Calculations on ScCuSTe (space group Pmm2) with DFT-PBEsol yield a V/N of 20.7 Å³ per atom. Calculations on HfNiB₄ (space group Pbam) with DFT-PBE yield a formation energy per atom of -0.55 eV/atom. Calculations on AuAgZn₂ (space group Fm3̄m) (keeping the AuCuZn₂ lattice) with DFT-r2SCAN yield a DOS within ~0.2 eV of EF of 0.219 states/eV per atom and a mean magnitude of the group velocity on the Fermi surface of 15.12 10⁵ m/s. With DFT-PBEsol, we obtain for Sc3RuC4 (space group Immm) (remark: doubtful: it includes the strain energy of another functional's geometry) a formation energy per atom of -0.54 eV/atom. With rev-vdW-DF2, we obtain for SbBN₂ (space group P3m1) (keeping the AlBN₂ lattice) a calculated energy gap of 0.00 eV. With DFT-r2SCAN, we obtain for CuBe₂As₂ (space group P3̄m1) (remark: doubtful: it includes the strain energy of another functional's geometry) a formation energy per atom of 0.03 eV/atom. With DFT-PBEsol, we obtain for HfRuB (space group P6̄2m) a formation energy per atom of -0.79 eV/atom. Calculations on Ta₂NbP₃ (space group P6̄m2) with PET-OMAD-S (machine-learned potential) yield a shear modulus (VRH average) of 108.5 GPa, a modulus of elasticity (Hill average) of 273.3 GPa, an elastic constant C11 of 258.0 GPa, an elastic constant C12 of 113.6 GPa, an elastic constant C13 of 159.2 GPa and an elastic constant C33 of 388.3 GPa. Calculations on CoCl₂ (space group C2/m) with HSEsol yield a maximum atom-resolved spin moment of 2.679 Bohr magnetons. Experiment gives CoCl2 (R-3m) an ordered moment of 3 μB (for Co, neutron diffraction). With DFT-r2SCAN, we obtain for CsInHf₂O₆ (space group P4/mmm) (at a pressure of 9 GPa) a calculated minimum direct band gap of 1.064 eV. With revPBE+SOC, we obtain for double perovskite Sr₂MgWO₆ (space group I4/m) (under biaxial strain of -3% in the (001) plane, other dimensions fixed) an elastic strain energy of 21.53 meV/atom and a mean in-plane stress (negative in compression) of -9.557 GPa. With DFT-PBE, we obtain for SrSnO₃ (space group P4/mbm) (biaxially strained by -1.5% in the (001) plane) an out-of-plane strain normal to (001) of 1.101 %. Calculations on ordered W₀.₅Mo₀.₅O₃ (space group P4mm) with DFT-PBEsol (remark: doubtful) yield a shortest Mo nearest-neighbour distance of 1.701 angstrom. Calculations on TiW₃ (space group P2/m) (uniaxial [001] strain of -1.5%) with PET-MAD-S 1.6 (machine-learned potential) yield a V/N of 15.9 Å³ per atom. Calculations on CdZnW2O8 (space group P2) (-1% biaxial strain in the (001) plane) with PBE0@PBE yield a calculated minimum direct band gap of 5.432 eV. Calculations on CdZn4S5 (space group R3m) with SCAN yield a calculated energy gap of 2.13 eV. As measured, CdZn4S5 (alloy, F-43m) has a band gap of 3.25 eV (film, 190 nm, optical absorption).